Simulation summary

Ni4SiGeO8 (F-43m), -4.5% biaxial strain in the (001) plane | PBE | largest spin moment on one atom 1.550 μB | energy relative to the unstrained cell 45.34 meV/atom | mean in-plane stress, positive in tension -17.13 GPa
anatase-type zirconia | LDA (remark: doubtful) | hole mass (harmonic mean over directions) 1.177 m_e
ordered Zn0.5Cd0.5Te (P-4m2, #115) | PBEsol | density 5.854 g/cm³ | mean distance to the nearest neighbour 2.678 Å | lattice constant a 4.415 Å | lattice constant c 6.302 Å | mean distance from the Cd site to its 4 nearest neighbours 2.785 Å
low cristobalite (silica), (100) plane strained biaxially by -1% | PET-OMat-S (machine-learned potential) | volume 15 Å³ per atom [lab value: unstrained SiO2 (P41212): volume = 14.27 Å³/atom (diffraction)]
CdMn2O4 (cadmium manganite) (Fddd, #70) | WC+U | net moment 0.0 μB per atom
MoSe2 (molybdenum diselenide), isolated sheet, +1% in-plane biaxial strain | LDA | lowest optical phonon at the zone centre (negative if imaginary) 169.7 cm⁻¹
BiNbSe4, isolated sheet, +1.5% in-plane uniaxial strain perpendicular to the shortest lattice vector, other dimensions fixed | PBE | energy relative to the unstrained cell 1.883 meV/atom | uniaxial stress, positive in tension 0.895 N/m
SnO2 (P42/nmc) | PBE+U | volume 12 Å³ per atom [lab value: SnO2 (P42/mnm): volume = 11.92 Å³/atom (diffraction)]
CaHfPt2 (Amm2, #38) | PET-OMAD-S (machine-learned potential) | volume 20 Å³ per atom
beta-lutetium pyrosilicate, (001) plane strained biaxially by +1% | SevenNet-l3i5 (machine-learned potential) | volume 13 Å³ per atom [lab value: unstrained Lu2Si2O7 (C2/m): volume = 12.51 Å³/atom (293 K, diffraction)]
T2-MgAl2C2 (P-3m1), -0.8% biaxial strain in the (11-20) plane | PET-OMat-S (machine-learned potential) | energy relative to the unstrained cell 1.449 meV/atom | mean in-plane stress, positive in tension -2.447 GPa
alpha-aluminum hydride, -1% uniaxial deformation along [0001] | LDA | volume 8 Å³ per atom [lab value: unstrained AlH3 (Pnnm): volume = 9.52 Å³/atom (293 K, diffraction)]